MACE-MPA-0+D3(BJ) (machine-learned potential) run on orthorhombic Cd3MnS3Se (Amm2, No. 38) finished: bulk modulus = 53 GPa
hybrid DFT (HSE06) run on orthorhombic indium antimonate (Cmcm, No. 63) finished: bulk modulus = 67 GPa
DFT (r2SCAN) run on orthorhombic mercuric fluoride (Pnma, No. 62) finished: bulk modulus = 91 GPa [observed: HgF2 (Fm-3m): bulk modulus = 94.4 GPa (powder, high-pressure X-ray diffraction)]
MACE-MPA-0 (machine-learned potential) run on tetragonal Ti3AuIn2 (P4/mmm, No. 123) finished: bulk modulus = 101 GPa
WC run on Na3InCl6 (R-3) finished: bulk modulus = 21 GPa
PET-OMAD-S (machine-learned potential) run on monoclinic GaAlBAs3 (Cm, No. 8) finished: bulk modulus = 82 GPa
DFT (r2SCAN) run on Mg2PSb3 (Cmc21) finished: bulk modulus = 40 GPa
MACE-MPA-0 (machine-learned potential) run on tetragonal ordered CsCaP0.5As0.5 (P4mm, No. 99) finished: bulk modulus = 24 GPa
hybrid DFT (HSE06) run on tetragonal Hg2Zn5S7 (I-4m2, No. 119) finished: bulk modulus = 70 GPa
DFT (PBEsol) run on tetragonal Sc3ZrNi2 (P4/mmm, No. 123) finished: bulk modulus = 96 GPa
rVV10 run on monoclinic tantalum pentoxide (C2/m, No. 12) finished: bulk modulus = 201 GPa
DFT (PBEsol) run on C15 TaV2 (Fd-3m, No. 227) finished: bulk modulus = 213 GPa [observed: bulk modulus = 200 GPa (C15, at low temperatures)]